First-principles data

formula & symmetry & system & observed & theory & remark & result \\
\hline
orthorhombic CuGeO3 & - & - & band gap = 3.5 eV (orthorhombic chain germanate, optical absorption) & HSE12s & not the ground state & computed widest gap near the Fermi level 3.901 eV; computed gap between filled and empty levels 3.901 eV; largest spin moment on one atom 0.830 μB \\
GaIn3Se4 & Pmm2, No. 25 & point defect Sn_Ga, 1 of 4 replaced & - & r²SCAN & - & computed widest gap near the Fermi level 0.431 eV; computed gap between filled and empty levels 0.000 eV \\
Bi2AsS2 & C2/m, No. 12 & - & - & HSE & - & computed widest gap near the Fermi level 0.770 eV; computed gap between filled and empty levels 0.770 eV \\
OsK2Cs2O4 & C2/m, No. 12 & point defect In_Os, 1 of 4 replaced & - & M08-SO & doubtful & computed widest gap near the Fermi level 2.980 eV; computed gap between filled and empty levels 2.980 eV \\
orthorhombic SnSrO3 & Pnma, No. 62 & point defect Nb_Sn, 1 of 8 replaced & undoped SnSrO3 (Pnma): band gap = 4.16 eV & HSE & - & computed widest gap near the Fermi level 3.622 eV; computed gap between filled and empty levels 0.000 eV \\
WNiO4 & P2/c, No. 13 & point defect As_W, 12.5% As substitution & undoped WNiO4 (wolframite, P2/c): band gap = 2.97 eV & BEEF-vdW & not the ground state & computed widest gap near the Fermi level 0.582 eV; computed gap between filled and empty levels 0.000 eV \\
ZrAgKF6 & P312, No. 149 & - & - & HSEsol & - & computed widest gap near the Fermi level 5.412 eV; computed gap between filled and empty levels 5.412 eV \\
SnZnMgO4 & Cm, No. 8 & - & - & revM11 & - & computed widest gap near the Fermi level 7.871 eV; computed gap between filled and empty levels 7.871 eV \\
LT-PtTiGe & - & point defect Mo_Pt, 1 of 8 replaced & - & r²SCAN+D3(BJ)-ATM & - & computed widest gap near the Fermi level 0.398 eV; computed gap between filled and empty levels 0.000 eV \\
Li3NaCs2As2 & Pm, No. 6 & - & - & r²SCAN & - & computed widest gap near the Fermi level 0.948 eV; computed gap between filled and empty levels 0.948 eV \\
GaScN2 & C2/m, No. 12 & - & - & TASK & - & computed widest gap near the Fermi level 2.077 eV; computed gap between filled and empty levels 2.077 eV \\
TiZrSi2O8 & Cm, No. 8 & point defect Ta_Ti, 1 of 4 replaced & - & optB88-vdW & doubtful: the moment doesn't fit the electron count, so bands are partly filled on this k-mesh & computed widest gap near the Fermi level 3.248 eV; computed gap between filled and empty levels 0.000 eV \\